First-principles data

intermetallic Fe₃NiAl₄ in P4/mmm, (103) surface plane / DFT-r2SCAN / surface formation energy 1.76 J/m2
Sr₂FeCrO₅ (strontium iron chromium oxide) in Pmc2₁ / r2SCAN+U / formation enthalpy -2.57 eV/atom
SrLaAlGeO₆ in P4/nmm / DFT-r2SCAN / incompressibility 200 GPa
intermetallic CoIr₃Ga₂Al₂ in Pn3̄m / DFT-r2SCAN / crystallographic density Dx 12.99 g/cm3 / formation energy with respect to competing phases 67 meV/atom / atomization energy per atom 5.51 eV/atom / density of states at the Fermi level 0.20 per eV per atom
X2-Lu2SiO5 in C2/c / DFT-r2SCAN / cell volume per atom 12.8 A^3/atom [lab value: volume = 12.84 Å³/atom (293 K, diffraction)]
TiNi3-type ThPd₃ in P6₃/mmc, (101̄1) surface plane / DFT-r2SCAN / surface formation energy 1.50 J/m2
intermetallic TaRh₆In₅ in Cmmm / DFT-PBEsol / formation enthalpy -0.46 eV/atom
BiO₂ (bismuth oxide) in C2/c / r2SCAN+D4 / cell volume per atom 14.1 A^3/atom [lab value: volume = 13.98 Å³/atom (diffraction)]
GaSi6P in R3m / DFT-HSE06 / computed band gap 0.56 eV
MnTiO₄ (manganese titanium oxide) in P2₁/c, (111̄) surface plane, on: anion / r2SCAN+U / ΔE_H* (anion site) -2.67 eV
WTeSe in P6₃mc / r2SCAN+rVV10 / crystallographic density Dx 9.40 g/cm3 / atomization energy per atom 4.85 eV/atom
KNa₃Ga₄Te₈ (potassium sodium gallium telluride) in C2 / r2SCAN+rVV10 / magnetic moment per atom 0.00 Bohr magnetons per atom
BeGaAlGeN4 in I-4 / DFT-r2SCAN / modulus of rigidity 135 GPa / Young's modulus 332 GPa
RbBa₃Ir₆O₁₉ (rubidium barium iridium oxide) in P3̄m1 / DFT-r2SCAN / cell volume per atom 14.3 A^3/atom
SrBePH in P3m1 / DFT-HSE06 / cell volume per atom 15.2 A^3/atom
Ca₂ScAlO₅ (calcium scandium aluminum oxide) in Ima2 / DFT-r2SCAN / computed band gap 4.18 eV
Cd₂SnGeAs₄ in I4̄ / r2SCAN+rVV10 / magnetic moment per atom 0.00 Bohr magnetons per atom
ZnGa₃As₃Te in R3m / DFT-HSE06 / computed minimum direct band gap 1.15 eV / computed fundamental gap including spin–orbit effects 0.98 eV
tetragonal CsSnI₃ / DFT-HSE06 / computed minimum direct band gap 0.71 eV
Ti₂TaC₃ (titanium tantalum carbide) in P3̄m1 / DFT-r2SCAN / modulus of rigidity 217 GPa / Young's modulus 520 GPa
CuHgBeAlTe4 in P2221 / r2SCAN+rVV10 / incompressibility 55 GPa
Cu₂AlSi₄O₁₁(OH) in P1 / r2SCAN+U+rVV10 / modulus of rigidity 35 GPa / Young's modulus 86 GPa
Re9Al8Si10 in I4mm / DFT-r2SCAN / formation enthalpy -0.48 eV/atom
CaB₂C₂ in P4/mbm, (102) surface plane / DFT-r2SCAN / surface formation energy 1.54 J/m2
Sc₃CH₃F₈ in Cm / DFT-r2SCAN / magnetic moment per atom 0.00 Bohr magnetons per atom
Ca₂LaMg₂Ge₂O₈(AsO₄) in I4₁/acd / DFT-r2SCAN / magnetic moment per atom 0.00 Bohr magnetons per atom
B3 ZnO / r2SCAN+rVV10, without spin-orbit coupling, over all directions / effective mass of electrons 0.19 m_e [lab value: ZnO (hexagonal (C6v), P63mc): electron mass = 0.28 m_e (single crystal)]
Fe13Al4Si9 in P4/m / DFT-r2SCAN / crystallographic density Dx 6.60 g/cm3 / formation energy with respect to competing phases 18 meV/atom / atomization energy per atom 4.78 eV/atom / density of states at the Fermi level 0.30 per eV per atom
CsGdF₄ (cesium gadolinium fluoride) in Pmma / DFT-r2SCAN / elongation of the equilibrium morphology 1.36 / flatness of the equilibrium crystal shape 1.38 / percentage area of the main crystallographic form in the equilibrium habit 35 % / Wulff-shape surface energy Σγ_hkl A_hkl/ΣA_hkl 0.32 J/m2 / E_f of a 5 nm nanoparticle -3.849 eV/atom / sphericity (Wulff construction) 0.86
NaGa₃O₅ (sodium gallium oxide) in C2/m / DFT-HSE06 / computed band gap 4.18 eV
HfTe₈ (hafnium telluride) in R3̄ / r2SCAN+rVV10 / cell volume per atom 33.5 A^3/atom
Sc₆HfNb₅O₂₄ (scandium hafnium niobium oxide) in P1̄ / DFT-r2SCAN (remark: the magnetic order is undecided) / magnetic moment per atom 0.03 Bohr magnetons per atom